Calculated properties

Li2Sr3Nb4O13 (space group I4/mmm); DFT-r2SCAN; formation energy: -3.01 eV/atom
Bi2Ga4O9 (space group Pbam); r2SCANh; cell volume per atom: 12.9 Å³/atom; vs experiment: volume 12.27 Å³/atom (293 K, diffraction)
pyroxene CaCoGe2O6; r2SCAN+U; formation energy: -2.16 eV/atom
LuCuO2 (space group R-3m), temperature: 300, mass of: Lu, mass: 69.7; Boltzmann equation in r2SCAN+U, with Lu's mass set to 69.7; fraction of κL due to wave-like tunneling at 300 K from the r2SCAN+U Boltzmann transport equation with one element's atomic mass altered: 1.00 %; proportion of heat-carrying phonon scattering caused by 4-phonon interactions at 300 K (Peierls-Boltzmann equation, r2SCAN with a Hubbard U correction, one element assigned a different mass): 13.0 %; Λ50 at 300 K (phonon BTE, r2SCAN+U, mass of one element changed): 122.0 nm; lattice thermal conductivity along the a axis at 300 K from the Boltzmann transport equation using r²SCAN+U, with the mass of one element altered: 20.45 W m-1 K-1; b-axis κL at 300 K (r2SCAN+U, phonon BTE, one element's mass altered): 20.45 W m-1 K-1; r²SCAN+U Boltzmann transport lattice thermal conductivity κ_lat along c at 300 K with one element assigned a different mass: 26.19 W m-1 K-1
AgCdAlTe3 (space group C2221); r2SCAN+rVV10; cell volume per atom: 31.6 Å³/atom
CrVMoO7 (space group P-1); Boltzmann equation in r2SCAN+U; relative contribution of phonon coherences to the lattice thermal conductivity at 300 K (BTE, r2SCAN+U): 18.07 %; mean fractional linewidth ⟨Γ/ω⟩ at T = 300 K from the r2SCAN+U phonon Boltzmann equation: 2.84 %
Sc3GaO6 (space group R-3); r2SCANh; formation energy: -3.44 eV/atom
AgCdInSe3 (space group Cm); DFT-HSE06; formation energy: -0.61 eV/atom
AcPtAl3 (space group I4mm); Ziman's formula (on r2SCAN's electron-phonon coupling, with PBEsol's spin-orbit correction); relative increase in electron-phonon resistivity with temperature at 300 K in r²SCAN (spin-orbit correction included, if any): 0.367 % per K
WMo2O6 (space group P42/mnm); DFT-HSE06; largest atomic magnetic moment: 1.37 Bohr magnetons; saturation magnetic polarisation Js: 0.00 T
In2V2O7 (space group C2/m); DFT-r2SCAN; bulk modulus B0: 150 GPa
NdScCl3 (space group C2/m); DD-r2SCANH (remark: 4f levels left out); computed VBM–CBM gap: 1.22 eV
monoclinic SrAl2O4(001); DFT-r2SCAN; surface energy: 1.31 J/m^2
Y4C5 (space group Pbam); DFT-r2SCAN; formation energy: -0.47 eV/atom
Pt3Se2(10-10) (space group R32); DFT-r2SCAN (remark: perhaps lowered by a distortion); surface energy: 0.55 J/m^2
ScTaC (space group Pmmn); DFT-r2SCAN; crystallographic density Dx: 8.52 g/cm3; decomposition energy ΔEd (compound minus competing phases): 7 meV/atom; N(EF): 0.31 per eV per atom
chalcopyrite CdGeP2 (space group I-42d); HSEsol; ε(0): 12.0; vs experiment: static permittivity 12.02 (chalcopyrite)
sillenite Bi12TiO20; r2SCANh; formation energy: -1.45 eV/atom
B2 LiAl; DFT-r2SCAN; r.m.s. velocity on the Fermi surface: 12.18 10⁵ m/s; unscreened plasma frequency along a: 7.66 eV; plasma frequency ωp along b: 7.66 eV; c-axis plasma energy ħω_p: 7.66 eV
HfCrB4(221) (space group Cmmm); DFT-r2SCAN; workfunction: 4.46 eV
NaSrAs (space group P-62m); r2SCAN+rVV10; lattice thermal conductivity along the most conductive direction at 300 K (BTE, r2SCAN): 3.34 W m-1 K-1
orthorhombic SiAs2 (space group Pbam); r2SCAN+rVV10; r2SCAN phonon thermal conductivity in the a direction at 300 K from Boltzmann transport theory: 5.44 W m-1 K-1; r2SCAN lattice thermal conductivity κL in the b direction at 300 K from the phonon Boltzmann equation: 1.78 W m-1 K-1; r2SCAN BTE lattice thermal conductivity along c at 300 K: 42.80 W m-1 K-1; Λ50 at 300 K (phonon BTE, r2SCAN): 87.5 nm; r2SCAN-BTE orientationally averaged lattice thermal conductivity at 300 K in the isotopically pure limit: 16.87 W m-1 K-1; four-phonon scattering rate of heat-carrying phonons normalized to their total rate at 300 K (Boltzmann equation, r2SCAN functional): 7.2 %
Co2B(312) (space group I4/mcm); DFT-r2SCAN; workfunction: 4.76 eV
YBi2O4Br (space group P4/mmm); DFT-HSE06; computed VBM–CBM gap: 2.23 eV